HSE06, with r2SCAN's spin-orbit correction gives CdSb2O5 [Pbca] a calculated band gap E_g in the photovoltaic cell of 2.32 eV.

HSE06, with r2SCAN's spin-orbit correction gives CuGa3As2Se2 [P-4m2, no. 115] a calculated band gap E_g in the photovoltaic cell of 0.99 eV.

HSE06, without spin-orbit coupling predicts that Er2OS2 [P21/c, no. 14] (remark: 4f levels left out) has a calculated band gap E_g in the photovoltaic cell of 3.64 eV.

HSE06, without spin-orbit coupling gives Cu2ZnSiS4 [Pmn21] a calculated band gap E_g in the photovoltaic cell of 2.72 eV. When it is measured, the band gap is 2.94 eV (orthorhombic, wurtzite-derived).

HSE06, with r2SCAN's spin-orbit correction gives Mg2Cd2Te3Se [Cmm2, no. 35] (light: 638, lifetime: 1, gap: HSE06, bands: semilocal) a calculated band gap E_g in the photovoltaic cell of 1.98 eV.

G0W0 from r2SCAN, with r2SCAN's spin-orbit correction predicts that α-molybdenum ditelluride (light: 520, lifetime: 1, gap: G0W0, bands: semilocal) has a calculated band gap E_g in the photovoltaic cell of 1.05 eV. In the lab, it shows a band gap of 1.0 eV (indirect, bulk).

HSE06, with r2SCAN's spin-orbit correction predicts that Sr2CdAs2 [Cmc21, no. 36] has a calculated band gap E_g in the photovoltaic cell of 1.35 eV.

HSE06, with r2SCAN's spin-orbit correction predicts that Sr3Si2As4 [C2/c, no. 15] has a calculated band gap E_g in the photovoltaic cell of 1.47 eV.

G0W0 from r2SCAN, with r2SCAN's spin-orbit correction gives antifluorite Mg2Ge [Fm-3m] (light: 638, lifetime: 1, gap: G0W0, bands: semilocal) a calculated band gap E_g in the photovoltaic cell of 0.69 eV. Experimentally, it has a band gap of 0.54 eV (polycrystal).

HSE06, with r2SCAN's spin-orbit correction gives BeGeAs2 [I-42d, no. 122] a calculated band gap E_g in the photovoltaic cell of 1.18 eV.

HSE06, with r2SCAN's spin-orbit correction gives zinc-blende GeSi a calculated band gap E_g in the photovoltaic cell of 1.03 eV. Experiment gives Si0.5Ge0.5 (alloy, amorphous) an optical gap of 1.45 eV (film, hydrogenated a-Si,Ge:H, about 50 at.% Ge, glow discharge, Tauc plot).

HSE06, without spin-orbit coupling gives chalcopyrite-type NaPN2 a calculated band gap E_g in the photovoltaic cell of 6.17 eV.